Computed values

hcp Ni (P6_3/mmc, no. 194)
functional: DFT (PBEsol)
V/N: 10.4 A^3/atom
expt.: Ni (Fm-3m): volume = 10.94 Å³/atom (293 K, diffraction)

hcp Cu (P63/mmc)
functional: SCAN
V/N: 11.4 A^3/atom
expt.: Cu (Fm-3m): volume = 11.81 Å³/atom (diffraction)

tetragonal CoCuLa2Sb4 (P-4m2, no. 115)
functional: PET-OMat-S (machine-learned potential)
V/N: 24.7 A^3/atom

SnSiGe2 (P-4m2), +1% biaxial strain in the (001) plane
functional: RPBE
V/N: 26.8 A^3/atom

trigonal AlAs2Ga2P (P3m1, no. 156), biaxial ε_∥ = -1.5%, (11-20) plane
functional: SCAN
V/N: 21.4 A^3/atom

Ge2N2O (Cmc21), -1.6% biaxial strain in the (001) plane
functional: PET-OMat-S (machine-learned potential)
V/N: 13.9 A^3/atom
expt.: unstrained Ge2N2O (Cmc21): volume = 13.68 Å³/atom (diffraction)

trigonal ReS2Se2W (P3m1, no. 156)
functional: r2SCAN+rVV10
V/N: 19.1 A^3/atom

trigonal GaIn3N4 (P3m1, no. 156)
functional: PET-OMAD-S (machine-learned potential)
V/N: 14.5 A^3/atom

tetragonal C3GePb4 (P-4m2, no. 115), biaxial ε_∥ = +2%, (001) plane
functional: SevenNet-0 (machine-learned potential)
remark: doubtful: it relaxed to a cell whose proportions differ from the given one's by over 8%
V/N: 22.7 A^3/atom

hexagonal Al9HgMnMo (P-6m2, no. 187)
functional: MACE-MPA-0 (machine-learned potential)
V/N: 17.1 A^3/atom

Pb2RuZrO6 (I4/m)
functional: MACE-MPA-0 (machine-learned potential)
V/N: 13.7 A^3/atom

orthorhombic C2GeSi3 (Cmc2_1, no. 36), 16 GPa
functional: GFN1-xTB (tight binding)
V/N: 12.8 A^3/atom

HfO2 (Pca21)
functional: SevenNet-l3i5 (machine-learned potential)
V/N: 11.3 A^3/atom
expt.: HfO2 (P21/c): volume = 11.53 Å³/atom (diffraction)

rhombohedral HNaO6V2 (R3, no. 146)
functional: vdW-DF-C09
V/N: 10.6 A^3/atom

hexagonal Mg14SbZn (P-6m2, no. 187)
functional: DFT (PBEsol)
V/N: 21.8 A^3/atom

Sr5Co5In (P-6m2)
functional: DFT (PBE)
V/N: 25.9 A^3/atom